First-principles data

HSE06+D3(BJ) run on Al₂N [#166] finished: V/N = 10.5 Å3/atom
r2SCAN meta-GGA run on Cu₃Au₂Sn [#12] (remark: doubtful: two programs disagree under PBEsol) finished: b = 3.468 Å
r2SCAN meta-GGA run on In₂C₃N₆ [#155] finished: formation energy from the elements = 0.00 eV/atom
SCAN+rVV10 run on SnPt₂S₂Se₄ [#12] finished: formation energy from the elements = -0.52 eV/atom
HSE06 hybrid DFT run on magnesium metastannate (MgSnO₃) [#62] finished: calculated band-gap energy = 4.05 eV; vs observed: MgSnO3 (phase not stated): optical gap 3.38 eV (film, direct allowed, spray-deposited from 1:1 Mg:Sn solution, annealed at 500 C, Tauc plot)
DFT-LDA run on Al₈Cu₃Ir [#89] finished: V/N = 14.4 Å3/atom
BEEF-vdW run on manganese tungstate (MnWO₄) [#2], on the lattice of CuWO4 finished: calculated band-gap energy = 0.64 eV
GW (G0W0 from PBE) run on silver dicyanamide (AgC₂N₃) [#62] finished: calculated E_g (direct) = 5.565 eV
HSE06 hybrid DFT run on ZnCdSn₃O₈ [#8] finished: calculated band-gap energy = 2.99 eV
r2SCAN meta-GGA run on ordered Ta₀.₅Nb₀.₅As [#7] finished: formation energy from the elements = -0.72 eV/atom
evGW0@r2SCAN run on magnesium gallium selenide (MgGa₂Se₄) [#227] finished: calculated E_g (direct) = 1.712 eV; vs observed: MgGa2Se4 (defect chalcopyrite-like, tetragonal, I-4): band gap 2.96 eV (powder, 300 K, UV-Vis-NIR diffuse reflectance)
HSE06 hybrid DFT run on Sn2O3 [R-3], +2.4% biaxial strain in the (0001) plane finished: calculated E_g (direct) = 3.419 eV
MACE-MPA-0 (machine-learned potential) run on SrMgZnAl₂ [#119] finished: Hill-averaged shear modulus G_H = 24.06 GPa, Young's modulus (Voigt–Reuss–Hill average) = 60.18 GPa, second-order elastic constant C11 = 60.56 GPa, second-order elastic constant C12 = 26.67 GPa, second-order elastic constant C13 = 31.00 GPa, second-order elastic constant C33 = 64.39 GPa
DFT (PBEsol) run on Mg3TaN3 [Cmcm], +1% biaxial strain in the (100) plane (remark: without LO-TO splitting) finished: maximum zone-center phonon frequency (no LO-TO splitting) = 849 1/cm
r2SCAN meta-GGA run on KTlAu₂Te₂ [#12] finished: DOS within ~0.4 eV of E_F = 0.054 states/eV per atom
HSE06 hybrid DFT run on α-PbO2-type germanium dioxide [#60], +3.6% shear strain between [001] and [010] finished: average nearest-neighbour interatomic distance = 1.857 Å, min. Ge–1NN distance = 1.846 Å, maximum first-shell Ge–neighbour separation r_max = 1.963 Å